Calculated properties

hexagonal AuGeLa [P6_3mc] / DFT (r2SCAN) / volume: 23.9 Å³ per atom [experiment: volume = 23.45 Å³/atom (diffraction)]
triclinic GeO8Si2Zr [P-1] / DFT-PBEsol / bulk modulus: 249 GPa
trigonal Pt2Se4Te2V [P-3m1], at a pressure of 4 GPa / PBE+D3(BJ) / net magnetic moment: 0.17 μB per atom
hexagonal HgS2Zn [P6_3mc], +2.25% strain along [1-100], no Poisson relaxation / PET-OMAD-S+D3(BJ) (machine-learned potential) / energy relative to the unstrained cell: 3.146 meV/atom / uniaxial stress, positive in tension: 2.075 GPa
trigonal CGa2S [P3m1], biaxially strained by +3% in the (0001) plane / HSE06@PBE / computed band gap: 1.64 eV
monoclinic CSi9 [Cm] / PW91 / computed band gap: 0.00 eV
tetragonal silver gallium oxide [P4/mmm] / DFT (LDA) (remark: doubtful) / density of states within about 0.2 eV of the Fermi level: 0.189 states/eV per atom
tetragonal Ge4Si [I-4m2] / DFT (r2SCAN) / volume: 22.2 Å³ per atom
monoclinic CN5Nb3Ta3 [Cm], biaxially strained by -1.6% in the (001) plane / DFT-PBEsol / lattice constant a: 11.94 Å / lattice constant b: 2.926 Å / lattice constant c: 7.588 Å / density: 12.15 g/cm³ / mean distance to the nearest neighbour: 2.161 Å / shortest distance from N to its first shell of neighbours: 2.144 Å
hexagonal GePd4Si [P-6m2] / DFT-PBEsol / density of states within about 0.2 eV of the Fermi level: 0.491 states/eV per atom
rhombohedral N2NaTa [R-3m], biaxially strained by +3% in the (0001) plane / DFT (LDA) / energy relative to the unstrained cell: 31.27 meV/atom / mean in-plane stress, positive in tension: 13.88 GPa
tetragonal diindium pentatelluride [I4/m] / DFT-PBE / density: 5.573 g/cm³ / mean distance to the nearest neighbour: 2.890 Å / lattice constant a: 8.313 Å / lattice constant c: 7.482 Å / mean distance from the In site to its 4 nearest neighbours: 2.863 Å
tetragonal Al2Cu [I4/mmm], uniaxially strained by -1% along [100] / DFT-PBEsol / density of states within about 0.2 eV of the Fermi level: 0.363 states/eV per atom / uniaxial stress, positive in tension: -1.463 GPa
trigonal Al2InN3 [P3m1], -3% strain along [1-100], no Poisson relaxation / DFT-PBEsol / computed band gap: 0.41 eV
tetragonal MgO2Zn [P-4m2], at a pressure of 10 GPa / rigid-ion Morse (force field) / volume: 11.2 Å³ per atom
MnGa6 [Cmcm] / DFT-PBEsol / density of states within about 0.4 eV of the Fermi level: 0.326 states/eV per atom